First-principles data

We ran r2SCAN on rhombohedral Cd₂Hg₂STe₃ [No. 160] and found that its heat of formation is -0.37 eV atom⁻¹. When orthorhombic SiHF₃ [No. 36] is calculated with SOGGA, the calculated minimum direct energy gap is 8.204 eV. When monoclinic Ga₃AlN₃Sb [No. 8] (-1.2% biaxial strain in the (001) plane) is calculated with PET-OMat-S (machine-learned potential) (remark: without LO-TO splitting), the highest phonon wavenumber at q = 0 (without LO–TO splitting) is 571 1/cm. When Hf3ZrAl2 [P-3m1] is calculated with r2SCAN, the intrinsic resistivity at 300 K is 46.7 μΩ cm. When trigonal Ga₂NAs [No. 156] (-0.5% biaxial strain in the (0001) plane) is calculated with HISS, the volume is 16.2 A^3/atom. When tetragonal Mg₂Y₆Ga₃Si [No. 107] (-1.6% biaxial strain in the (001) plane) is calculated with MACE-MPA-0 (machine-learned potential), the lowest q = 0 optical phonon frequency ν_opt (minus sign if imaginary) is 59.94 1/cm. When orthorhombic Ag₂HgSnS₂Te₂ [No. 42] is calculated with HSE06, the me* is 0.09 m_0. When orthorhombic Co₂C [No. 58] (+2.4% uniaxial strain along [100]) is calculated with r2SCAN, the unit cell dimension a is 4.423 Å, the lattice parameter b is 4.277 Å, the c-axis lattice parameter is 2.835 Å, the density is 8.041 g/cm^3, the mean distance to the closest neighbouring atom is 1.881 Å and the min. C–1NN distance is 1.881 Å. In the lab, Co2C (Pnnm) shows a = 4.447, b = 4.371, c = 2.897 Å (X-ray powder diffraction, on the paper's own axes). In the lab, unstrained Co2C (Pnnm) shows a density of 7.76 g/cm³. We ran CHGNet 0.3.0 (machine-learned potential) on Ag6AsPS8 [Pm] (-1.6% uniaxial strain along [100]) and found that its energy relative to the unstrained structure is 0.152 meV atom⁻¹ and its applied uniaxial stress (σ > 0 for tension) is -0.179 GPa. We ran LDA on cubic Ti₄Pt₄Sn₃Si [No. 215] and found that its heat of formation is -0.89 eV atom⁻¹. When Gd2BiO2 [I4/mmm] (+1% uniaxial strain along [001], other dimensions held) is calculated with PBEsol+U, the net magnetization is 2.80 μB/atom. We ran PET-MAD-S 1.6 (machine-learned potential) on InGaY2N4 [R3m] and found that its heat of formation is -0.92 eV atom⁻¹. When PdAu [R-3m] is calculated with r2SCAN, the ρph(300 K) in the ab plane is 4.282 μΩ cm, the phonon resistivity ρph parallel to c at T = 300 K is 3.503 μΩ cm, the total EPC strength λ is 0.149 and the electronic MFP λe (T = 300 K) is 34.23 nm. Measurements on PdAu (alloy, Fm-3m) find a resistivity of 23.53 μΩ cm (293 K, recommended value from a critical evaluation of measurements). When MgHfAg2 [Fm-3m] is calculated with PBEsol, the bulk modulus K is 109 GPa. When dehydroxylated pyrophyllite (Al2Si4O11) [P-1] is calculated with SCAN+rVV10 (remark: doubtful: it includes the strain energy of another functional's geometry), the heat of formation is -3.16 eV atom⁻¹. When trigonal MgSrAu₂Zn₂ [No. 164] is calculated with PBEsol (remark: doubtful), the phonon resistivity ρph parallel to c at T = 300 K is 28.93 μΩ cm. We ran PET-OMat-S (machine-learned potential) on orthorhombic CsK₄Cl₅ [No. 71] and found that its heat of formation is -2.09 eV atom⁻¹. We ran revPBE0+SOC on rhombohedral Ga₂PSb [No. 160] (+1.2% biaxial strain in the (0001) plane) and found that its volume is 25.2 A^3/atom. We ran r2SCAN on orthorhombic SrCaAuAl [No. 38] and found that its intrinsic resistivity at 300 K is 34.2 μΩ cm. We ran MACE-MPA-0 (machine-learned potential) on monoclinic RbCuSeTe₂ [No. 15] and found that its volume is 31.3 A^3/atom. We ran LAK on tetragonal Y₃AgAuIn [No. 139] and found that its electronic density of states near the Fermi level (within about 0.4 eV) is 0.620 states/eV per atom. When monoclinic CaTlInBr₄ [No. 8] is calculated with LDA (remark: doubtful: it includes the strain energy of another functional's geometry), the heat of formation is -1.47 eV atom⁻¹. When orthorhombic Ca₂AsSb₂ [No. 71] is calculated with MACE-MPA-0 (machine-learned potential), the heat of formation is -0.74 eV atom⁻¹. When triclinic Na₂HgBr₂I₂ [No. 1] (on the lattice of Ag2HgBr2I2) is calculated with PBEsol (remark: without LO-TO splitting), the highest phonon wavenumber at q = 0 (without LO–TO splitting) is 204 1/cm.